monoclinic CdC6O2N10H8 in #14 | r2SCAN+rVV10 | compression modulus: 13 GPa
hexagonal Hf3Al in #194 | r²SCAN | compression modulus: 113 GPa
Sc2SbTe in P4/mmm | r2SCAN+rVV10 | compression modulus: 72 GPa
monoclinic Hg3HfSe2Cl6 in #14 | r2SCAN+rVV10 | compression modulus: 25 GPa
SnVO4 in I41md | r²SCAN | compression modulus: 206 GPa
orthorhombic Ca2FeAlO5 (tetracalcium aluminoferrite) in #46 | r2SCAN+U | compression modulus: 142 GPa
orthorhombic Ca3Pd2Ga2 in #57 | GGA-PBEsol | compression modulus: 59 GPa
Fe3Al2Si3O12 in Ia-3d | r2SCAN+U | compression modulus: 180 GPa; vs lab value: bulk modulus = 177.9 GPa (almandine)
cubic In3AlP4 in #215 | r2SCAN+rVV10 | compression modulus: 76 GPa
monoclinic Mg2Si2As3P in #5 | r²SCAN | compression modulus: 69 GPa
spinel CdCr2O4 in Fd-3m | r2SCAN+U | compression modulus: 186 GPa
MgFeVMo3O14 in P21 | r2SCAN+U | compression modulus: 59 GPa
HfCuGe2 in P4/nmm | r²SCAN | compression modulus: 131 GPa
TaNb2Mo2 in I4/mmm | r²SCAN | compression modulus: 217 GPa
cubic Sr(NO3)2 (strontium nitrate) in #205 | r²SCAN | compression modulus: 37 GPa; vs lab value: bulk modulus = 33.7 GPa (at 293 K)
cubic YCu6O8I in #225 | r²SCAN | compression modulus: 155 GPa
tetragonal La2Ni3ZnSi4 in #115 | r²SCAN | compression modulus: 123 GPa
Cd2GeSe4 in I-4 | r2SCAN+rVV10 | compression modulus: 38 GPa
tetragonal NdCd6 in #123 | r²SCAN | compression modulus: 55 GPa
monoclinic Bi5Cu4S10 in #12 | GGA-PBEsol | compression modulus: 54 GPa
triclinic K2SnSe3 in #2 | r²SCAN | compression modulus: 15 GPa
orthorhombic IrSbS in #29 | r2SCAN+rVV10 | compression modulus: 160 GPa
L21 Mn2CoAl | r²SCAN | compression modulus: 129 GPa
tetragonal RaTa7O9 in #123 | r²SCAN | compression modulus: 233 GPa